HISS run on 9R-ZnS finished: calculated band gap = 4.0 eV; vs measured: ZnS (zincblende, F-43m): band gap = 3.68 eV (300 K)
PBEsol run on triclinic GaSe2 (P1), +1.6% uniaxial strain along [100] finished: calculated band gap = 0.7 eV
TPSS run on rhombohedral LaCsSeTe (R3m) finished: calculated band gap = 1.9 eV
r²SCAN run on tetragonal MoWSi4 (P4/nmm), +2% biaxial strain in the (001) plane, other dimensions held finished: calculated band gap = 0.0 eV
HSE06 run on monoclinic Cd5ZnS2Te4 (Cm), -1.5% biaxial strain in the (001) plane finished: calculated band gap = 1.4 eV
HSE06+D3(BJ) run on rhombohedral N (R-3c), +3.6% shear strain between [1-100] and [11-20] finished: calculated band gap = 9.4 eV; vs measured: N2 (Pa-3): optical gap = 8.5 eV (film, 6 K, VUV absorption)
HISS run on trigonal FeMnCo2Pd8 (P-31m) finished: calculated band gap = 0.0 eV
HSE06 run on Sn2TiGe3Se12 (P1), on the lattice of Sn2SiGe3Se12 finished: calculated band gap = 1.8 eV
HSE06 run on WMoS3Se, freestanding sheet, -2% uniaxial strain in its plane, at right angles to a shortest lattice vector finished: calculated band gap = 2.2 eV
PBEsol run on orthorhombic NiRhCu3 (Imm2) finished: calculated band gap = 0.0 eV
r2SCAN+D3(BJ) run on rhombohedral Te2Se (R3m), at 1.5 GPa finished: calculated band gap = 0.5 eV
HSE06 run on MnNiSeS (Pmm2) finished: calculated band gap = 0.0 eV
r²SCAN run on monoclinic Sc2In2Al3As7 (Cm) finished: calculated band gap = 0.0 eV
LDA run on orthorhombic Pt10GaPb (Pmmm) finished: calculated band gap = 0.0 eV
HISS run on Ag2CuSn2 (I4/mmm) finished: calculated band gap = 0.0 eV
HSE06 run on trigonal NaIn2LaP2 (P-3m1), on the lattice of NaLi2LaP2 finished: calculated band gap = 0.0 eV